Calculated properties

- CdAl11Ni4Pt6Co2 (space group Cm, #8): HSE06 hybrid DFT (remark: not the ground state) electronic density of states near the Fermi level (within about 0.4 eV) 0.224 states/eV per atom, DOS spin polarization near EF 3.86 %, largest on-site spin moment 1.758 μ_B
- lead(IV) oxide (space group Pnma, #62), Cu(Pb), 1 in 8: HSE06 hybrid DFT electronic density of states near the Fermi level (within about 0.4 eV) 0.041 states/eV per atom, DOS spin polarization near EF 2.07 %, cell spin magnetic moment 1 μ_B, largest on-site spin moment 0.515 μ_B
- ZnPt4Sc2Si3 (space group P-4m2, #115), Pt(i) (q = 0), 30-atom cell: r²SCAN+SOC electronic density of states near the Fermi level (within about 0.4 eV) 0.515 states/eV per atom
- MgMn6Sn6 (space group P6/mmm): AM05 electronic density of states near the Fermi level (within about 0.4 eV) 0.644 states/eV per atom, DOS spin polarization near EF -27.34 %, largest on-site spin moment 2.262 μ_B; vs lab value: ordered moment 2.29 μB (single crystal, for Mn, 5 K, single-crystal neutron diffraction)
- manganese aluminum (space group P4/mmm, #123): DFT (PBEsol) electronic density of states near the Fermi level (within about 0.4 eV) 0.595 states/eV per atom, DOS spin polarization near EF -40.17 %, largest on-site spin moment 2.286 μ_B; vs lab value: MnAl (τ, P4/mmm): ordered moment 1.94 μB (for Mn)
- Cd4ZnSc6Si (space group Amm2, #38): DFT (PBEsol) electronic density of states near the Fermi level (within about 0.4 eV) 0.815 states/eV per atom, mixing energy relative to Sc6Zn5Si and Sc6Cd5Si in the Cmmm structure 18.25 meV/atom
- LaMg2 (space group P6_3/mmc, #194): DFT (PBEsol) electronic density of states near the Fermi level (within about 0.4 eV) 1.079 states/eV per atom
- Sc2CoNiGa10 (space group P4/mmm), neutral Sc-on-Ga antisite (next to 2 Co, 7 Ga and 2 Sc), 28-atom cell: MS1 electronic density of states near the Fermi level (within about 0.4 eV) 0.352 states/eV per atom
- Ir3Ru (space group P4/mmm, #123), Au(Ir) (next to 8 Ir and 4 Ru), 1 in 24: HSEsol electronic density of states near the Fermi level (within about 0.4 eV) 0.731 states/eV per atom
- L12 SnNi3: r²SCAN+SOC electronic density of states near the Fermi level (within about 0.4 eV) 0.775 states/eV per atom
- AgPt2Mo9 (space group P2/m, #10): r²SCAN+D3(BJ) electronic density of states near the Fermi level (within about 0.4 eV) 0.731 states/eV per atom
- AlNb4C3 MAX phase, Li(Nb) (3-fold site), 12.5% Li: WC+SOC electronic density of states near the Fermi level (within about 0.4 eV) 0.317 states/eV per atom
- A15 IrV3, Zr(V), 1 in 24: DFT-LDA electronic density of states near the Fermi level (within about 0.4 eV) 0.854 states/eV per atom
- BiSc5Te4 (space group C2/m, #12), P(Te) (site 1 of 2), 1 in 12: TM electronic density of states near the Fermi level (within about 0.4 eV) 0.606 states/eV per atom
- Ir2Pd3 (space group R-3m), Ni substituting for Pd (next to 3 Ir and 9 Pd), 1 in 21: r2SCAN meta-GGA electronic density of states near the Fermi level (within about 0.4 eV) 1.218 states/eV per atom
- AlZrMg (space group P-62m, #189): r²SCAN+rVV10 electronic density of states near the Fermi level (within about 0.4 eV) 0.520 states/eV per atom